SnGeO4 (space group Immm) by DFT-PBE → ΔH_f -1.55 eV/atom
Ru2Co (space group Fmmm) by DFT (r2SCAN) (remark: doubtful: it includes the strain energy of another functional's geometry) → ΔH_f 0.39 eV/atom
indium gallium arsenide (InGa3As4) (space group P3m1) by DFT (r2SCAN) → ΔH_f -0.40 eV/atom
Zn3SeTe2 (space group C2/m) by DFT (r2SCAN) → ΔH_f -0.31 eV/atom
lead silicide (PbSi7) (space group R3m) by DFT-PBE (remark: doubtful: it includes the strain energy of another functional's geometry) → ΔH_f 0.21 eV/atom
Li6ZnS4 (space group P63mc) by PET-OMAD-S (machine-learned potential) → ΔH_f -1.22 eV/atom
Ni6SnGeSi (space group P-6) by DFT-PBE → ΔH_f -0.32 eV/atom
LaTaO4 (lanthanum tantalate) (space group P2_1/c) by MS2 (remark: doubtful: it includes the strain energy of another functional's geometry) → ΔH_f -3.28 eV/atom
Ti3Co3Ge2Si (space group P-6) by PET-OMat-S (machine-learned potential) → ΔH_f -0.66 eV/atom
Ba2LaNi3O7 (space group Pmmm) by DFT-PBE → ΔH_f -1.85 eV/atom
TaNb2P3 (space group C2) by BLYP → ΔH_f -0.86 eV/atom
IrAl2 intermetallic (space group Fm-3m) by DFT-PBEsol → ΔH_f -0.66 eV/atom
hafnium tin oxide (Hf3SnO8) (space group P-4m2) by optB88-vdW (remark: doubtful: it includes the strain energy of another functional's geometry) → ΔH_f -3.26 eV/atom
PdS2 (space group Pbca) by optB88-vdW (remark: doubtful: it includes the strain energy of another functional's geometry) → ΔH_f -0.40 eV/atom; vs lab value: formation enthalpy -81.2 kJ/mol (298 K)
BiMnO3 (bismuth manganite) (space group P4mm) by DFT (LDA) (remark: doubtful: it includes the strain energy of another functional's geometry) → ΔH_f -1.55 eV/atom
MgCdZn4O6 (space group R3) by WC → ΔH_f -1.74 eV/atom
SrZrPd4Al4 intermetallic (space group P4mm) by rev-vdW-DF2 (remark: doubtful: it includes the strain energy of another functional's geometry) → ΔH_f -0.68 eV/atom
Tl2Ga2SSe3 (space group P3m1) by PET-OMat-S+D3(BJ) (machine-learned potential) → ΔH_f -0.33 eV/atom
Ga5P4Sb (space group Imm2) by DFT-PBE → ΔH_f -0.33 eV/atom
IrCuAl3 (space group P3m1) by DFT-PBEsol → ΔH_f -0.58 eV/atom
RuCoNi2 intermetallic (space group F-43m) by DFT (LDA) (remark: doubtful: it includes the strain energy of another functional's geometry) → ΔH_f 0.34 eV/atom
Ti2SiGe (space group P2/m) by DFT-PBE → ΔH_f -0.49 eV/atom
tantalum niobium nitride (TaNbN2) (space group P-6m2) by PET-MAD-S 1.6 (machine-learned potential) → ΔH_f -1.37 eV/atom
Ga2Al2B3As7 (space group I-4m2) by revTPSS (remark: doubtful: it includes the strain energy of another functional's geometry) → ΔH_f -0.03 eV/atom
AlN (space group Pa-3) by WC (remark: doubtful: it includes the strain energy of another functional's geometry) → ΔH_f -1.13 eV/atom; vs lab value: AlN (P63mc): formation enthalpy -318 kJ/mol (298 K, Kubaschewski thermochemical tables)
Au5HCl4 (space group I4/mmm) by DFT-PBEsol (remark: doubtful: it includes the strain energy of another functional's geometry) → ΔH_f 0.00 eV/atom
CuAlC2O6 (space group R-3) by BLYP → ΔH_f -1.62 eV/atom
molybdenum tungsten nitride (MoWN2) (space group P4/mmm) by WC (remark: doubtful: it includes the strain energy of another functional's geometry) → ΔH_f -0.04 eV/atom
cesium lanthanum telluride (CsLaTe2) (space group R-3m) by DFT-PBEsol → ΔH_f -1.46 eV/atom
Mg6SiO8 (space group P6_3mc) by DFT (r2SCAN) (remark: doubtful: it includes the strain energy of another functional's geometry) → ΔH_f -2.37 eV/atom
strontium zirconium ruthenium oxide (Sr3ZrRuO7) (space group I4mm) by DFT (r2SCAN) (remark: doubtful: it includes the strain energy of another functional's geometry) → ΔH_f -2.82 eV/atom
6H-silicon carbide, relaxed from P63mc by PBE+D3 → ΔH_f -0.30 eV/atom; vs lab value: formation enthalpy -65.2 kJ/mol, or -0.338 eV/atom (6H, 298 K)